Computed values

Cs1 F6 Ti1 Tl1 [P3m1] (uniaxially strained by -1% along [11-20]) was studied in PBEsol (remark: doubtful), where its electron effective mass equals 6.88 m_e. AlB3N4 [Imm2] (at 2 GPa) was studied in GFN1-xTB (tight binding), where its electron effective mass equals 0.84 m_e. Sc3InN4 [P4/mmm] (-2% uniaxial strain along [100]) was studied in PBEsol (remark: without LO-TO splitting), where its highest zone-center phonon equals 604 cm-1. Within r2SCAN+rVV10, rock-salt tin arsenide is found to have a density of states within about 0.2 eV of the Fermi level of 0.305 states/eV per atom and a mean Fermi velocity of 15.22 10⁵ m/s. ordered CuIn0.5Al0.5O2 [P-3m1] (-2% biaxial strain parallel to (10-10)) was studied in HSEsol, where its calculated band gap equals 2.16 eV. Within LDA, ordered Hf0.125Ti0.875Si [Cm] (uniaxial [010] strain of -2.4%, laterally clamped) is found to have a density of states within about 0.4 eV of the Fermi level of 0.375 states/eV per atom, an energy relative to the unstrained cell of 8.403 meV/atom and a uniaxial stress, positive in tension of -7.480 GPa. Within r2SCAN+SOC, NiAs-type nickel bismuthide [P6_3/mmc] (uniaxially strained by +2% along [0001]) is found to have a volume of 19.4 Å³/atom. Within PBE+D3(BJ), As1 Cl1 Mg2 [R3m] is found to have a volume of 26.1 Å³/atom. ordered CdS0.2Se0.4Te0.4 [R3m] (-1.5% biaxial strain parallel to (0001)) was studied in PET-OMat-S (machine-learned potential), where its volume equals 31.0 Å³/atom. O6 Pb2 Sn1 Ti1 [P4mm] was studied in LDA, where its electron effective mass equals 0.49 m_e. Br1 Cs1 Ge1 I2 [Pmmm] (biaxially strained by +2% in the (001) plane, cell otherwise fixed) was studied in PET-OMAD-S (machine-learned potential), where its lowest optical phonon at the zone centre (negative if imaginary) equals -111.1 cm⁻¹. In the lab, unstrained SnO (P4/nmm) shows a volume of 17.46 Å³/atom (diffraction). tetragonal tin monoxide (+1.6% biaxial strain parallel to (001)) was studied in PBE+D3(BJ), where its volume equals 17.8 Å³/atom.